DFT-r2SCAN run on Bi2GeSb2Te7 (P-3m1) finished: electron effective mass = 0.19 mₑ
PET-MAD-S 1.6 (machine-learned potential) run on orthorhombic RaAlInTe4 (I222, No. 23), +1.2% [100] uniaxial strain finished: minimum optical phonon frequency ω_min at the Γ point (imaginary modes negative) = 20.71 cm-1
DFT-r2SCAN run on orthorhombic Ba3Cu2O5 (Immm, No. 71) finished: electronic DOS in a window of about ±0.2 eV centered on the Fermi energy = 0.208 states/eV per atom
rVV10 run on TlGaSSe (C2/m) finished: mean atomic volume = 25.9 Å³ per atom
DFT-PBEsol run on tetragonal ZrAl2Ga (I4/mmm, No. 139) (remark: without LO-TO splitting) finished: maximum zone-center phonon frequency (no LO-TO splitting) = 305 cm-1
DFT-r2SCAN run on rhombohedral In2Al3As3P2 (R3m, No. 160), pressurized to 1.5 GPa finished: static k value = 10.9
DFT-PBEsol run on double perovskite Ba2MgMoO6 finished: ΔE_f = -2.79 eV/atom
vdW-DF2 run on cubic BaRaCaSeO6 (F-43m, No. 216) (remark: without LO-TO splitting) finished: maximum zone-center phonon frequency (no LO-TO splitting) = 597 cm-1
RS-DDH run on Ca2InSbO6 (C2/m), +1.6% biaxial strain in the (100) plane, other dimensions held finished: calculated energy band gap = 4.35 eV; vs experimental value: unstrained Ca2InSbO6 (P21/c): band gap 4.5 eV (powder, diffuse reflectance)
PBEsol+DMFT run on orthorhombic Hf2Mo (Cmcm, No. 63) finished: largest lasting magnetic moment of any d shell in the paramagnetic regime = 0.172 Bohr magnetons, largest instantaneous d-electron local moment = 1.722 Bohr magnetons, quasiparticle mass renormalization = 1.066
DFT-PBEsol run on rhombohedral Cu5Ge (R32, No. 155) finished: electronic DOS in a window of about ±0.2 eV centered on the Fermi energy = 0.279 states/eV per atom, ħω_p (directional average) = 6.231 eV, in-plane Drude plasma frequency = 6.218 eV, c-axis unscreened plasma energy = 6.255 eV, orientation-averaged ρλ product = 10.45 10⁻¹⁶ Ω m², resistivity–mean free path product in the basal plane = 9.944 10⁻¹⁶ Ω m²
DFT-PBEsol run on monoclinic Rb2AcYTe2S2 (P2/m, No. 10) finished: harmonic average of the effective mass of holes over crystal directions = 0.395 mₑ, G_VRH = 18.96 GPa, E_Hill = 47.18 GPa, max. Γ phonon freq. (computed cell) = 216.2 cm-1, energy relative to the composition-weighted average of Rb2AcYTe4 and Rb2AcYS4 in their P2/m forms = 37.62 meV per atom, Poisson's ratio ν_H in the Hill approximation = 0.244